DFT results

W2MoTa3C3 in P3m1, No. 156 was studied in DFT (r2SCAN), where its elastic constant C33 equals 535.5 GPa, its elastic constant C44 equals 153.6 GPa, its Poisson's ratio (Hill average) equals 0.267, its longitudinal speed of sound in a polycrystal equals 5.893 km/s, its transverse speed of sound in a polycrystal equals 3.323 km/s and its elastic Debye temperature equals 466.8 K.

Lu3O4At in P4/mmm, No. 123 was studied in DFT (PBEsol), where its elastic constant C33 equals 90.49 GPa, its elastic constant C44 equals 10.24 GPa and its Poisson's ratio (Hill average) equals 0.306.

Ga2AlIn3As3Sb3 in P31m, No. 157 was studied in DFT (r2SCAN), where its elastic constant C33 equals 118.7 GPa, its elastic constant C44 equals 24.23 GPa, its Poisson's ratio (Hill average) equals 0.268, its Vickers hardness (empirical estimate) equals 4.608 GPa, its longitudinal speed of sound in a polycrystal equals 4.262 km/s and its transverse speed of sound in a polycrystal equals 2.401 km/s.

TiTa2Ge3C6 in P3m1, No. 156 was studied in DFT (PBEsol), where its elastic constant C33 equals 336.9 GPa, its elastic constant C44 equals 47.14 GPa, its Poisson's ratio (Hill average) equals 0.313, its longitudinal speed of sound in a polycrystal equals 6.185 km/s, its transverse speed of sound in a polycrystal equals 3.224 km/s and its elastic Debye temperature equals 459.1 K.

AgZrGe2 in P4/nmm, No. 129 was studied in DFT (r2SCAN), where its elastic constant C33 equals 159.7 GPa, its elastic constant C44 equals 68.52 GPa, its Poisson's ratio (Hill average) equals 0.263, its longitudinal speed of sound in a polycrystal equals 5.058 km/s, its transverse speed of sound in a polycrystal equals 2.867 km/s and its elastic Debye temperature equals 361.8 K.

Within DFT (PBEsol), Nb2Hf3C3N2 in I4/mmm, No. 139 is found to have an elastic constant C33 of 592.9 GPa, an elastic constant C44 of 158.2 GPa, a Poisson's ratio (Hill average) of 0.224, a longitudinal speed of sound in a polycrystal of 6.886 km/s, a transverse speed of sound in a polycrystal of 4.107 km/s and an elastic Debye temperature of 600.7 K.

Be4KAs3 in P4/mmm, No. 123 was studied in DFT (PBEsol), where its elastic constant C33 equals 71.81 GPa, its elastic constant C44 equals 21.78 GPa, its Poisson's ratio (Hill average) equals 0.240, its longitudinal speed of sound in a polycrystal equals 4.923 km/s, its transverse speed of sound in a polycrystal equals 2.881 km/s and its elastic Debye temperature equals 369.4 K.

GaCo3Mn5Nb3 in P3m1, No. 156 was studied in DFT (PBEsol), where its elastic constant C33 equals 391.8 GPa, its elastic constant C44 equals 80.95 GPa, its Poisson's ratio (Hill average) equals 0.334, its longitudinal speed of sound in a polycrystal equals 6.513 km/s, its transverse speed of sound in a polycrystal equals 3.252 km/s and its elastic Debye temperature equals 471.2 K.

Ca2ScAg4Ge3 in P-4m2 was studied in hybrid DFT (HSE06), where its elastic constant C33 equals 104.6 GPa, its elastic constant C44 equals 26.79 GPa, its Poisson's ratio (Hill average) equals 0.337, its longitudinal speed of sound in a polycrystal equals 4.034 km/s, its transverse speed of sound in a polycrystal equals 2.002 km/s and its elastic Debye temperature equals 240.9 K.

Within DFT (PBEsol), ScTl3C3 in P63/mmc is found to have an elastic constant C33 of 105.7 GPa, an elastic constant C44 of 40.23 GPa, a Poisson's ratio (Hill average) of 0.298, a longitudinal speed of sound in a polycrystal of 3.903 km/s, a transverse speed of sound in a polycrystal of 2.093 km/s and an elastic Debye temperature of 272.6 K.

TaLaMg2O6 in R-3, No. 148 was studied in DFT (r2SCAN), where its elastic constant C33 equals 280.9 GPa, its elastic constant C44 equals 74.98 GPa, its Poisson's ratio (Hill average) equals 0.283, its longitudinal speed of sound in a polycrystal equals 6.721 km/s, its transverse speed of sound in a polycrystal equals 3.699 km/s and its elastic Debye temperature equals 524.1 K.

Pt5Cu3 in P4/mmm was studied in DFT (PBEsol), where its elastic constant C33 equals 270.6 GPa, its elastic constant C44 equals 98.66 GPa, its Poisson's ratio (Hill average) equals 0.362, its longitudinal speed of sound in a polycrystal equals 4.379 km/s, its transverse speed of sound in a polycrystal equals 2.034 km/s and its elastic Debye temperature equals 285.0 K.

Within DFT (r2SCAN), Zn3Ga2RuLu3 in P-62m, No. 189 (remark: doubtful) is found to have an elastic constant C33 of 113.6 GPa, a Poisson's ratio (Hill average) of 0.314, a transverse speed of sound in a polycrystal of 2.010 km/s and an elastic Debye temperature of 252.9 K.

Ti3TaIn2C2 in P3m1 was studied in DFT (PBEsol), where its elastic constant C33 equals 268.3 GPa, its elastic constant C44 equals 103.2 GPa, its Poisson's ratio (Hill average) equals 0.216, its longitudinal speed of sound in a polycrystal equals 6.019 km/s, its transverse speed of sound in a polycrystal equals 3.621 km/s and its elastic Debye temperature equals 485.9 K.

Within DFT (PBEsol), AgPt2Sc3 in P4/mmm, No. 123 is found to have an elastic constant C33 of 165.4 GPa, an elastic constant C44 of 53.16 GPa, a Poisson's ratio (Hill average) of 0.339, a longitudinal speed of sound in a polycrystal of 4.326 km/s, a transverse speed of sound in a polycrystal of 2.135 km/s and an elastic Debye temperature of 272.2 K.

La2In2Ge2O in I4/mmm (on the lattice of La2Y2Ge2O) was studied in DFT (r2SCAN), where its elastic constant C33 equals 95.64 GPa, its elastic constant C44 equals 21.87 GPa, its Poisson's ratio (Hill average) equals 0.252, its longitudinal speed of sound in a polycrystal equals 3.867 km/s, its transverse speed of sound in a polycrystal equals 2.228 km/s and its elastic Debye temperature equals 253.8 K.

Within rev-vdW-DF2, Bi2S2Te in R3m, No. 160 is found to have an elastic constant C33 of 37.91 GPa, an elastic constant C44 of 21.64 GPa, a Poisson's ratio (Hill average) of 0.244 and a hole mass (harmonic mean over directions) of 0.677 m_e.

CuPtBa2Sb2 in P-6m2, No. 187 was studied in DFT (r2SCAN), where its elastic constant C33 equals 77.71 GPa, its elastic constant C44 equals 26.82 GPa, its Poisson's ratio (Hill average) equals 0.283, its longitudinal speed of sound in a polycrystal equals 3.605 km/s, its transverse speed of sound in a polycrystal equals 1.982 km/s and its elastic Debye temperature equals 212.5 K.

TaAlMg2O6 in R3, No. 146 (same cell size and shape as Mg2ScTaO6) was studied in DFT (r2SCAN), where its elastic constant C33 equals 241.8 GPa, its elastic constant C44 equals 51.82 GPa, its Poisson's ratio (Hill average) equals 0.268, its longitudinal speed of sound in a polycrystal equals 6.237 km/s, its transverse speed of sound in a polycrystal equals 3.511 km/s and its elastic Debye temperature equals 523.2 K.

MgCdS2 in P4/mmm (on the lattice of MgCdSe2) was studied in hybrid DFT (HSE06), where its elastic constant C33 equals 59.17 GPa, its elastic constant C44 equals 40.14 GPa, its Poisson's ratio (Hill average) equals 0.248, its longitudinal speed of sound in a polycrystal equals 4.473 km/s, its transverse speed of sound in a polycrystal equals 2.590 km/s and its elastic Debye temperature equals 306.0 K.

Within DFT (PBEsol), AlNiAg2Sc4 in R-3m, No. 166 is found to have an elastic constant C33 of 175.2 GPa, an elastic constant C44 of 33.13 GPa, a Poisson's ratio (Hill average) of 0.337, a longitudinal speed of sound in a polycrystal of 5.084 km/s, a transverse speed of sound in a polycrystal of 2.521 km/s and an elastic Debye temperature of 319.9 K.

Within DFT (LDA), BiCa4Se2Cl in I4/mmm, No. 139 is found to have an elastic constant C33 of 104.8 GPa, an elastic constant C44 of 21.07 GPa, a Poisson's ratio (Hill average) of 0.244, a longitudinal speed of sound in a polycrystal of 4.420 km/s, a transverse speed of sound in a polycrystal of 2.573 km/s and an elastic Debye temperature of 286.6 K.

Co4CdIn3 in P4/mmm was studied in DFT (PBEsol), where its elastic constant C33 equals 207.1 GPa, its elastic constant C44 equals 96.85 GPa, its Poisson's ratio (Hill average) equals 0.308, its longitudinal speed of sound in a polycrystal equals 4.920 km/s, its transverse speed of sound in a polycrystal equals 2.589 km/s and its elastic Debye temperature equals 354.2 K.

Within DFT (PBEsol), ordered Hf0.2Ti0.8W in P4/mmm, No. 123 is found to have an elastic constant C33 of 250.5 GPa, an elastic constant C44 of 46.88 GPa, a Poisson's ratio (Hill average) of 0.400, a longitudinal speed of sound in a polycrystal of 4.364 km/s, a transverse speed of sound in a polycrystal of 1.783 km/s and an elastic Debye temperature of 238.6 K.

Within DFT (PBEsol), LiNbO3-type TaLiO3 is found to have an elastic constant C33 of 276.0 GPa, an elastic constant C44 of 97.94 GPa, a Poisson's ratio (Hill average) of 0.219, a longitudinal speed of sound in a polycrystal of 5.846 km/s, a transverse speed of sound in a polycrystal of 3.507 km/s and an elastic Debye temperature of 527.1 K. When TaLiO3 (R3c) is measured, the C33 is 275.7 GPa (296 K, ultrasonic velocities), the C44 is 94 GPa (single crystal, 298 K), the Poisson's ratio is 0.207 (trigonal, 298 K, Hill average of measured adiabatic single-crystal elastic constants), the longitudinal speed of sound is 6.19 km/s (acoustic velocity for backward Brillouin scattering), the transverse speed of sound is 3.6 km/s and the Debye temperature is 452 K (single crystal, diffraction).

Within optB88-vdW, KB2SbO6 in R-3, No. 148 is found to have an elastic constant C33 of 62.92 GPa, an elastic constant C44 of 25.69 GPa, a Poisson's ratio (Hill average) of 0.266, a longitudinal speed of sound in a polycrystal of 5.715 km/s, a transverse speed of sound in a polycrystal of 3.228 km/s and an elastic Debye temperature of 457.1 K.

Pd2TiZrSi2 in P-4m2, No. 115 was studied in hybrid DFT (HSE06), where its elastic constant C33 equals 214.4 GPa, its elastic constant C44 equals 84.16 GPa, its Poisson's ratio (Hill average) equals 0.318, its longitudinal speed of sound in a polycrystal equals 6.146 km/s, its transverse speed of sound in a polycrystal equals 3.173 km/s and its elastic Debye temperature equals 407.5 K.

Within DFT (PBEsol), Pt5Mg2P2 in P4/mmm, No. 123 is found to have an elastic constant C33 of 289.1 GPa, an elastic constant C44 of 66.35 GPa, a Poisson's ratio (Hill average) of 0.357, a longitudinal speed of sound in a polycrystal of 4.433 km/s, a transverse speed of sound in a polycrystal of 2.090 km/s and an elastic Debye temperature of 282.4 K.

NbRhAl5 in P4/mmm was studied in SOGGA, where its elastic constant C33 equals 254.0 GPa, its elastic constant C44 equals 82.31 GPa, its Poisson's ratio (Hill average) equals 0.274, its longitudinal speed of sound in a polycrystal equals 6.883 km/s, its transverse speed of sound in a polycrystal equals 3.841 km/s and its elastic Debye temperature equals 506.4 K.

Pb2IrLiO6 in R3, No. 146 was studied in hybrid DFT (HSE06), where its elastic constant C33 equals 78.58 GPa, its elastic constant C44 equals 45.26 GPa, its Poisson's ratio (Hill average) equals 0.246, its longitudinal speed of sound in a polycrystal equals 3.789 km/s, its transverse speed of sound in a polycrystal equals 2.198 km/s and its elastic Debye temperature equals 314.1 K.

Within DFT (PBEsol), ordered Rb0.5Cs2.5As in P3m1, No. 156 is found to have an elastic constant C33 of 27.57 GPa, an elastic constant C44 of 3.14 GPa, a Poisson's ratio (Hill average) of 0.362, a longitudinal speed of sound in a polycrystal of 1.933 km/s, a transverse speed of sound in a polycrystal of 0.899 km/s and an elastic Debye temperature of 84.20 K.

Al5Pt2Nb in I4/mmm, No. 139 was studied in DFT (PBEsol), where its elastic constant C33 equals 236.4 GPa, its elastic constant C44 equals 87.28 GPa, its Poisson's ratio (Hill average) equals 0.300, its longitudinal speed of sound in a polycrystal equals 5.268 km/s, its transverse speed of sound in a polycrystal equals 2.815 km/s and its elastic Debye temperature equals 378.0 K.